Computed values

Mn5Fe3 (space group No. 155) / DFT-PBEsol / Poisson's ratio ν_H in the Hill approximation: 0.256 / longitudinal sound speed in the polycrystalline material: 6.275 km/s / polycrystalline shear wave velocity: 3.593 km/s / Debye temperature from elastic constants: 541.0 K
BiAsSeTe2 (space group No. 10) / DFT (LDA) / K_0: 37 GPa
Y4TeSe3F4 (space group No. 8) / DFT-PBEsol / formation enthalpy: -2.78 eV/atom
Pd5In7 (space group No. 107) / HSE03 / D(E) averaged from about 0.4 eV below to about 0.4 eV above E_F: 0.320 states/eV per atom
Ir2Cu2Pd (space group R-3m) / AM05 / D(E) averaged from about 0.2 eV below to about 0.2 eV above E_F: 0.768 states/eV per atom
MgCd2Sn (space group No. 123), lattice parameters set to MgAg2Sn values / rSCAN / D(E) averaged from about 0.2 eV below to about 0.2 eV above E_F: 0.308 states/eV per atom / avg. Fermi velocity v_F: 13.07 10⁵ m/s
GeBi2Te4 (space group No. 166), -1% [0001] uniaxial strain / GFN1-xTB (tight binding) / energy relative to the unstrained structure: 0.282 meV/atom / σ (uniaxial, tension positive): -0.268 GPa
wolframite-type gallium niobate / DFT-PBEsol / atomic volume: 10.6 Å³/atom [experiment: GaNbO4 (C2): volume = 12.59 Å³/atom (diffraction)]
AuFe2Zn (space group No. 123) / MN12-SX / computed bandgap: 0.00 eV
SrCu2Sn2 (space group No. 12) / DFT (r2SCAN) / lowest Γ-point phonon frequency excluding acoustic modes (imaginary reported as negative): 91.05 1/cm
Sc2InAlN4 (space group R-3m), +1% uniaxial strain along [0001] / DFT (r2SCAN) / energy relative to the unstrained structure: 1.291 meV/atom / σ (uniaxial, tension positive): 4.110 GPa
Pd7Zn (space group No. 139) / GFN1-xTB (tight binding) / stiffness matrix element C44: 24.29 GPa / Poisson's ratio ν_H in the Hill approximation: 0.445 / longitudinal sound speed in the polycrystalline material: 3.566 km/s / polycrystalline shear wave velocity: 1.123 km/s / Debye temperature from elastic constants: 152.3 K
BaCu2P4 (space group I4/mmm) / DFT-PBEsol / formation enthalpy: -0.50 eV/atom
CuAlTe2 (space group I-42d), -1.6% biaxial strain in the (001) plane / DFT-PBEsol / computed direct gap E_g,dir: 1.211 eV [experiment: unstrained CuAlTe2 (I-42d): band gap = 2.18 eV (single crystal, 80 K, absorption edge from transmission and reflection)]
BaIrGe2 (space group R-3m) / DFT-PBEsol / Debye temperature from elastic constants: 233.3 K
In4P2AsSb (space group No. 156), (0001) in-plane biaxial strain of -1% / GFN1-xTB (tight binding) / energy relative to the unstrained structure: 1.736 meV/atom / average of the two in-plane principal stresses (tension taken as positive): -0.978 GPa
Fe2CoGe (space group No. 123), ε_biax = +1% in the (100) plane, all other strains zero / hybrid DFT (HSE06) / D(E) averaged from about 0.2 eV below to about 0.2 eV above E_F: 0.275 states/eV per atom / near-E_F spin polarization: -14.39 % / highest spin magnetic moment among all atomic sites: 3.232 μ_B / energy relative to the unstrained structure: 2.467 meV/atom / average of the two in-plane principal stresses (tension taken as positive): 3.067 GPa
InGa2AlP4 (space group P-4m2) / DFT (r2SCAN) / computed bandgap: 1.74 eV
double perovskite barium magnesium tungstate (space group No. 225) / DFT-PBEsol / longitudinal sound speed in the polycrystalline material: 5.791 km/s / polycrystalline shear wave velocity: 3.348 km/s / Debye temperature from elastic constants: 468.8 K
RbFeS2 (space group C2/c) / DFT-PBEsol / formation enthalpy: -0.88 eV/atom
rubidium tellurite (space group No. 150), (0001) in-plane biaxial strain of -1.5% / r2SCAN+SOC / atomic volume: 22.5 Å³/atom [experiment: unstrained Rb2TeO3 (C2/m): volume = 22.73 Å³/atom (diffraction)]
ZnIn2GeO6 (space group No. 164), lattice parameters set to ZnGa2GeO6 values / BEEF-vdW / computed bandgap: 0.00 eV
CaAu (space group No. 63) / WC / D(E) averaged from about 0.2 eV below to about 0.2 eV above E_F: 0.578 states/eV per atom / avg. Fermi velocity v_F: 5.347 10⁵ m/s
Mg6ZrO8 (space group Fm-3m) / RS-DDH / computed direct gap E_g,dir: 7.537 eV
InAl2NAs2 (space group Cm), at 12 GPa / DFT (r2SCAN) (remark: without LO-TO splitting) / ω_max(Γ): 713 1/cm
CdPb3S3Se (space group No. 160) / hybrid DFT (HSE06) / formation enthalpy: -0.58 eV/atom
PbCdSn2Se4 (space group No. 47), sheared by +1.12% between the [100] and [010] axes / DFT (r2SCAN) / lowest Γ-point phonon frequency excluding acoustic modes (imaginary reported as negative): -50.31 1/cm
Li5In4 (space group No. 164) / DFT-PBEsol / atomic volume: 18.8 Å³/atom
PtNi2Si3 (space group No. 123) / hybrid DFT (HSE06) / D(E) averaged from about 0.2 eV below to about 0.2 eV above E_F: 0.204 states/eV per atom
Ta2Ni3Ir (space group No. 166) / DFT (r2SCAN) (remark: doubtful: the average over energy may be far from the value at the Fermi level itself, and can even change the other way) / D(E) averaged from about 0.2 eV below to about 0.2 eV above E_F: 1.030 states/eV per atom
Si5GeP8 (space group R-3m) / MACE-MPA-0 (machine-learned potential) / K_0: 108 GPa
CuY2S3 (space group No. 164) / SevenNet-l3i5 (machine-learned potential) / atomic volume: 19.8 Å³/atom